## MnTe (Cmc21), +1.5% uniaxial strain along [010]
HSEsol results
largest spin moment on one atom: 4.394 μB
experiment: unstrained MnTe (hexagonal NiAs type, P63/mmc): ordered moment 4.8 μB (for Mn, neutron diffraction)

## CeAg2Ge2 (I4/mmm)
PBEsol results
largest spin moment on one atom: 0.659 μB
experiment: ordered moment 1.5 μB (for Ce)

## HfTi2VO8 (Pmmm), +1.8% shear strain between [010] and [001]
PBE results
largest spin moment on one atom: 0.829 μB
energy relative to the unstrained cell: 0.492 meV/atom
shear stress: 0.795 GPa

## α-Sr2CrO4
PBEsol results
remark: not the ground state
largest spin moment on one atom: 1.649 μB

## Na2MgMn3O8 (R-3m)
r²SCAN results
largest spin moment on one atom: 2.980 μB

## Sc2MnS4 (Fd-3m), +0.8% uniaxial strain along [001]
PBE results
largest spin moment on one atom: 4.069 μB
energy relative to the unstrained cell: 0.209 meV/atom
uniaxial stress, positive in tension: 0.421 GPa
experiment: unstrained Sc2MnS4 (cubic spinel, Fd-3m): ordered moment 5.27 μB (single crystal, for Mn, 1.38 K, single-crystal neutron diffraction refinement)

## GdPd4As6 (C2/c)
PBE+U results
largest spin moment on one atom: 6.920 μB

## Fe2SiSn2 (Cmce)
PBE results
largest spin moment on one atom: 1.960 μB

## Re2S2SeTe (P3m1)
HSE06 results
largest spin moment on one atom: 0.737 μB

## MnSe (Cmc2_1)
PBE+U results
largest spin moment on one atom: 4.447 μB

## TiBiSc2O6 (R32), at 2 GPa
r²SCAN results
largest spin moment on one atom: 0.443 μB

## NaNiTiO4 (Imma)
PBE+U results
largest spin moment on one atom: 1.420 μB

## Li2VSiO5 (P4/nmm)
r²SCAN results
largest spin moment on one atom: 1.010 μB
experiment: ordered moment 0.63 μB (for V, 1.44 K, neutron powder diffraction)

## NaMnO2 (P-1)
LDA+U results
largest spin moment on one atom: 3.692 μB
experiment: ordered moment 2.92 μB (for Mn, neutron powder diffraction)

## Na6NiB4O10 (P-1)
PBE+U results
largest spin moment on one atom: 1.760 μB

## SrFe2Nb2O9 (Aea2)
r²SCAN results
largest spin moment on one atom: 4.010 μB

## LiAgMn2O4 (P2/m), spins ferromagnetic
HSE06 results
largest spin moment on one atom: 3.765 μB

## Sr3CuCrO6 (C2/c)
PBE+U results
largest spin moment on one atom: 2.890 μB

## FeCo (Pm-3m), on the lattice of TiCo
LDA results
largest spin moment on one atom: 2.759 μB
experiment: unstrained FeCo (ordered CsCl type, Pm-3m): ordered moment 3.05 μB (for Fe, approximate)

## FeF3 (Pm-3m), +0.8% biaxial strain in the (001) plane
PBE+U results
largest spin moment on one atom: 4.484 μB
energy relative to the unstrained cell: 0.935 meV/atom
mean in-plane stress, positive in tension: 2.028 GPa
experiment: unstrained FeF3 (pyrochlore, Fd-3m): ordered moment 3.32 μB (for Fe, neutron diffraction)

## HfTiTa2O8 (C222)
vdW-DF-cx results
largest spin moment on one atom: 0.872 μB

## EuH2 (Pnma), +1.5% biaxial strain in the (001) plane
SCAN results
largest spin moment on one atom: 6.616 μB

## CoP2O6 (C2/c)
PBE results
largest spin moment on one atom: 2.551 μB

## Rb4MnNi3F12 (R-3m)
PBE+U results
largest spin moment on one atom: 4.660 μB

## Rb2CuCl4 (Cmce), +1% biaxial strain in the (001) plane
vdW-DF-cx results
largest spin moment on one atom: 0.452 μB

## Nb6Fe8Zn15 (Fm-3m)
PBE results
largest spin moment on one atom: 1.570 μB

## FeTe, two-dimensional (2D) nanosheet
HSE06 results
largest spin moment on one atom: 2.943 μB

## Cr2Te3 (R-3), +2.4% uniaxial strain along [0001]
LDA results
largest spin moment on one atom: 2.510 μB
energy relative to the unstrained cell: 1.844 meV/atom
uniaxial stress, positive in tension: 1.165 GPa
experiment: Cr2Te3 (P-31c): ordered moment 2.78 μB (for Cr, the largest of three Cr sites, by neutron scattering, on a single crystal)

## FeCo2NiB4 (Pm), at 16 GPa
r²SCAN results
largest spin moment on one atom: 1.176 μB

## La4FeCoO8 (Cmmm)
r²SCAN results
largest spin moment on one atom: 3.750 μB

## BaEuAl8 (Cmmm)
PBE results
largest spin moment on one atom: 6.556 μB

## Li2MoF6 (P4_2/mnm)
PBEsol0 results
largest spin moment on one atom: 1.110 μB